Simulation summary

monoclinic Pt3Fe5Mn2 (P2/m, No. 10), on the lattice of Mn2Fe5Ni3 by PBEsol+SOC (remark: doubtful) -> magnetic moment per atom 0.45 μB/atom
monoclinic Sn6S5 (C2/m, No. 12), +0.8% uniaxial strain along [001] by MVS -> computed E_g 0.00 eV
tetragonal FePd2Ni (P4/mmm, No. 123) by HSE -> computed E_g 0.00 eV
tetragonal RuV2 (I4/mmm, No. 139) by HSE -> lowest ω_opt(Γ) (< 0 if imaginary) 195.3 cm-1
trigonal Co4NbTa (P-3m1, No. 164) by r²SCAN -> near-Fermi-level density of states (DOS, window half-width ≈ 0.4 eV) 1.196 states/eV per atom, near-E_F spin polarization -16.03 %, largest local magnetic moment (spin contribution) 1.767 Bohr magnetons
cubic PdV3N (Pm-3m, No. 221) by RPA@r2SCAN (remark: doubtful: it includes the strain energy of another functional's geometry) -> ΔH_f -0.66 eV/atom
cubic LiS (F-43m, No. 216) by LDA -> near-Fermi-level density of states (DOS, window half-width ≈ 0.2 eV) 1.438 states/eV per atom, Fermi-surface average of v_F 2.805 10⁵ m/s
orthorhombic B6NP5 (Pmm2, No. 25), -1.5% biaxial strain in the (001) plane by r²SCAN (remark: doubtful) -> electron band mass 0.36 m_0
Na3Nb2S11 (C2/c) by HSE (remark: doubtful: it includes the strain energy of another functional's geometry) -> ΔH_f -0.83 eV/atom
monoclinic Sn2Al2O7 (C2/c, No. 15) by r²SCAN -> atomic volume 12.9 Å^3/atom
monoclinic C13H11Br2N2Sb (Cm, No. 8), +2% biaxial strain in the (001) plane by HSE -> atomic volume 15.2 Å^3/atom; vs observed: unstrained C13H11Br2N2Sb (Cm): volume = 12.23 Å³/atom (120 K, diffraction)
Ni5AgCu4Sb2 (Cm) by GGA-PBEsol -> near-Fermi-level density of states (DOS, window half-width ≈ 0.4 eV) 0.539 states/eV per atom